Computed values

| Compound | Symmetry | Case | Method | Remark | Result | expt. |
|---|---|---|---|---|---|---|
| δ-GaSe | P63mc, #186 | +1% [11-20] uniaxial strain | r2SCAN+D3(BJ) | doubtful | lattice constant c 32.03 Å | unstrained GaSe (δ, P63mc): a = 3.755, c = 31.99 Å (single crystal, X-ray diffraction) |
| wurtzite AlAs | P63mc | -3% biaxial strain in the (10-10) plane | DFT (PBEsol) | - | lattice constant c 6.395 Å; density 3.832 g/cm³; mean distance to the nearest neighbour 2.424 Å; shortest distance from As to its first shell of neighbours 2.424 Å; longest distance from As to its first shell of neighbours 2.449 Å; strain normal to the (10-10) plane 2.201 % | unstrained AlAs (cubic, F-43m): density = 3.76 g/cm³ (300 K) |
| KBe2BO3F2 | R32 | +1.6% uniaxial strain along [11-20] | DFT (PBEsol) | - | lattice constant c 18.67 Å; density 2.385 g/cm³; mean distance to the nearest neighbour 1.597 Å; shortest distance from B to its first shell of neighbours 1.377 Å; longest distance from B to its first shell of neighbours 1.380 Å; mean transverse strain -0.546 % | unstrained KBe2BO3F2 (R32): a = 4.427, c = 18.744 Å, density = 2.4 g/cm³ (single crystal) |
| Pb3Si | P3m1, #156 | - | DFT (PBEsol) | doubtful | lattice constant c 7.861 Å | - |
| ordered Ge0.2Si0.8 | R-3m, #166 | +1.5% [1-100] uniaxial strain | DFT (PBE) | - | lattice constant c 47.66 Å; density 2.897 g/cm³; mean distance to the nearest neighbour 2.375 Å; shortest distance from Ge to its first shell of neighbours 2.405 Å; longest distance from Ge to its first shell of neighbours 2.486 Å; mean transverse strain -0.289 % | - |
| hcp Ag | - | +1.2% biaxial strain parallel to (10-10) | DFT (PBEsol) | - | lattice constant c 4.736 Å; density 10.62 g/cm³; mean distance to the nearest neighbour 2.851 Å; shortest distance from Ag to its first shell of neighbours 2.851 Å; longest distance from Ag to its first shell of neighbours 2.905 Å; strain normal to the (10-10) plane -1.336 % | unstrained Ag (2H, P63/mmc): c = 4.8 Å; unstrained Ag (Fm-3m): density = 10.49 g/cm³ (at STP) |
| kesterite Cu2ZnSnSe4 | I-4 | -2% uniaxial strain along [110] | DFT (PBEsol) | - | lattice constant c 11.47 Å; density 5.773 g/cm³; mean distance to the nearest neighbour 2.414 Å; shortest distance from Sn to its first shell of neighbours 2.582 Å; longest distance from Sn to its first shell of neighbours 2.591 Å; mean transverse strain 0.644 % | unstrained Cu2ZnSnSe4 (I-4): c = 11.347 Å (neutron powder diffraction), density = 5.67 g/cm³ |
| ordered Ge0.5Si0.5O2 | I-4, #82 | -2% [100] uniaxial strain | DFT (PBE) | - | lattice constant c 7.575 Å; density 2.913 g/cm³; mean distance to the nearest neighbour 1.656 Å; shortest distance from Ge to its first shell of neighbours 1.755 Å; longest distance from Ge to its first shell of neighbours 1.756 Å; mean transverse strain 0.100 % | - |
| Sc2AsPO8 | I-4m2, #119 | +1% [100] uniaxial strain | DFT (PBE) | - | lattice constant c 5.988 Å; density 3.886 g/cm³; mean distance to the nearest neighbour 1.731 Å; shortest distance from P to its first shell of neighbours 1.559 Å; longest distance from P to its first shell of neighbours 1.561 Å; mean transverse strain -0.173 % | - |
| GaScO3 | R-3, #148 | -1.5% [11-20] uniaxial strain | DFT (PBEsol) | - | lattice constant c 13.87 Å; density 5.098 g/cm³; mean distance to the nearest neighbour 1.962 Å; shortest distance from Ga to its first shell of neighbours 1.935 Å; longest distance from Ga to its first shell of neighbours 2.103 Å; mean transverse strain 0.550 % | - |
| Y4Se3 | R-3m, #166 | - | DFT (PBEsol) | doubtful | lattice constant c 38.99 Å | - |
| Al3PAs2 | I-4m2, #119 | -1.5% [100] uniaxial strain | DFT (PBE) | - | lattice constant c 17.06 Å; density 3.233 g/cm³; mean distance to the nearest neighbour 2.429 Å; shortest distance from As to its first shell of neighbours 2.456 Å; longest distance from As to its first shell of neighbours 2.466 Å; mean transverse strain 0.364 % | - |
| Sr2TiSnO6 | I4/m, #87 | -1.6% [100] uniaxial strain | DFT (PBEsol) | - | lattice constant c 8.057 Å; density 5.877 g/cm³; mean distance to the nearest neighbour 2.081 Å; shortest distance from Ti to its first shell of neighbours 1.938 Å; longest distance from Ti to its first shell of neighbours 1.966 Å; mean transverse strain 0.415 % | - |
| Fe2Mo | P63/mmc | +3% biaxial strain in the (10-10) plane | DFT (PBEsol) | doubtful | lattice constant c 7.863 Å; density 9.431 g/cm³; mean distance to the nearest neighbour 2.406 Å; shortest distance from Fe to its first shell of neighbours 2.238 Å; longest distance from Fe to its first shell of neighbours 2.417 Å; strain normal to the (10-10) plane -1.981 % | unstrained Fe2Mo (P63/mmc): a = 4.745, c = 7.734 Å (powder) |
| TaNbCN | P3m1, #156 | -1.2% biaxial strain parallel to (10-10) | DFT (PBEsol) | - | lattice constant c 5.787 Å; density 9.413 g/cm³; mean distance to the nearest neighbour 2.021 Å; shortest distance from N to its first shell of neighbours 2.029 Å; longest distance from N to its first shell of neighbours 2.069 Å; strain normal to the (10-10) plane 1.850 % | - |
| In6WO12 | R-3, #148 | -1% [11-20] uniaxial strain | r2SCAN meta-GGA | - | lattice constant c 8.996 Å; density 7.531 g/cm³; mean distance to the nearest neighbour 2.021 Å; shortest distance from In to its first shell of neighbours 2.066 Å; longest distance from In to its first shell of neighbours 2.307 Å; mean transverse strain 0.336 % | unstrained In6WO12 (rhombohedral, R-3): a = 9.48, c = 8.941 Å (powder, X-ray diffraction) |
| CdGeN2 | P3m1, #156 | +2% biaxial strain parallel to (10-10) | DFT (PBEsol) | - | lattice constant c 5.891 Å; density 6.443 g/cm³; mean distance to the nearest neighbour 1.926 Å; shortest distance from Cd to its first shell of neighbours 2.175 Å; longest distance from Cd to its first shell of neighbours 2.312 Å; strain normal to the (10-10) plane -1.871 % | - |
| YSi2NbO8 | I-4, #82 | +1.5% biaxial strain parallel to (100) | DFT (PBEsol) | - | lattice constant c 10.76 Å; density 5.030 g/cm³; mean distance to the nearest neighbour 1.743 Å; shortest distance from Si to its first shell of neighbours 1.658 Å; longest distance from Si to its first shell of neighbours 1.673 Å; strain normal to the (100) plane -1.246 % | - |
| FeMn2CSn | P4/mmm, #123 | +3% [100] uniaxial strain | DFT (PBE) | - | lattice constant c 3.880 Å; density 8.245 g/cm³; mean distance to the nearest neighbour 2.105 Å; shortest distance from Sn to its first shell of neighbours 2.735 Å; longest distance from Sn to its first shell of neighbours 2.783 Å; mean transverse strain -0.477 % | - |
| BaAl2 | P4/nmm, #129 | - | DFT (PBEsol) | doubtful | lattice constant c 7.951 Å | - |
| ZnGeO2 | P4/nmm, #129 | - | rev-vdW-DF2 | doubtful | lattice constant c 7.551 Å | - |
| PdCuSn2 | P3m1, #156 | - | DFT (PBEsol) | doubtful | lattice constant c 15.91 Å | - |
| PdTe2 | Pbca, #61 | - | rVV10 | doubtful | lattice constant c 6.769 Å | - |
| ordered Sn1.5Ge1.5N4 | P-6, #174 | +2% [1-100] uniaxial strain | DFT (PBEsol) | - | lattice constant c 3.238 Å; density 5.685 g/cm³; mean distance to the nearest neighbour 1.899 Å; shortest distance from Ge to its first shell of neighbours 1.833 Å; longest distance from Ge to its first shell of neighbours 1.897 Å; mean transverse strain -0.569 % | - |